First-principles data

Formula, Symmetry, System, Functional, Remark, Computed energy band gap [eV], experimental value
CN, Pnnm, "(010) surface, 15.8 Å film", HSEsol, -, 0.0, -
Bi4S2SeTe3, Pm, -, r²SCAN50, -, 2.2, -
Al5Rh4Ti, P4/mmm, "(110) facet, slab thickness = 8.3 Å", PBEsol, -, 0.0, -
Se2Te, R-3m, "2D slab, 3 monolayers", HSE06+D3, -, 0.7, -
Ni6S2Si, I4mm, "(100) facet, slab thickness = 5.2 Å", HSE06, -, 0.0, -
Ge6MnNi4, I-42m, -, PBEsol+DMFT, -, 0.0, -
Cd2Hg2SSe3, P3m1, -, LDA, -, 0.0, -
CuOSSc, R-3m, "(11-20) facet, slab thickness = 9.0 Å", HSE06, -, 2.2, -
As2Ca2PSr, Amm2, -, r2SCAN, -, 0.3, -
GePtSc, Pnma, "(001) facet, slab thickness = 3.7 Å", HSE03, -, 0.0, -
RuO2, C2/m, -, HSE03, -, 0.0, "RuO2 (phase not stated): band gap = 0 eV (metallic, no gap)"
BaTiH4, R-3m, "(11-20) surface, 5.2 Å film", HSE12s, doubtful, 0.2, -
Mg2CdN2, I4/mmm, "(110) surface, 4.4 Å film", HSE06, -, 1.5, -
FInO3Se, P2_1/m, "(100) facet, slab thickness = 8.4 Å", HSE03, -, 3.9, -
AsTi, P2_13, "(001) facet, slab thickness = 10.0 Å", r2SCAN, -, 0.0, "bulk AsTi (P63/mmc): band gap = 0 eV (metallic, no gap)"
Pd3V2, I4/mmm, "(110) facet, slab thickness = 5.7 Å", PBEsol, -, 0.0, -
Ir4PtV5, P4/mmm, "(110) facet, slab thickness = 7.7 Å", HSE06, -, 0.0, -
InAlP2, I-42d, "(110) surface, 4.0 Å film", GW (G0W0@r²SCAN), -, 3.7, "Al0.5In0.5P (alloy, F-43m): smallest direct gap = 2.61 eV (film, 6e+17 carriers per cm³, p-type cladding layer in laser structure, photoreflectance)"
ordered W0.5Mo0.5Pt2, P4/mmm, "(110) facet, slab thickness = 5.8 Å", HISS+SOC, -, 0.0, -
B2PbSe4, I422, "(100) facet, slab thickness = 7.4 Å", HISS+SOC, -, 1.9, -
Ca5Mg4Y, P4/mmm, -, HSE06, -, 0.0, -
IrNbSr, P4/nmm, "(100) facet, slab thickness = 9.1 Å", LDA, -, 0.0, -
La5P4S, I4/mmm, "(001) facet, slab thickness = 14.9 Å", r2SCAN, -, 0.0, -
Ag2In3, C2/m, "(100) facet, slab thickness = 13.5 Å", HSE06, -, 0.0, -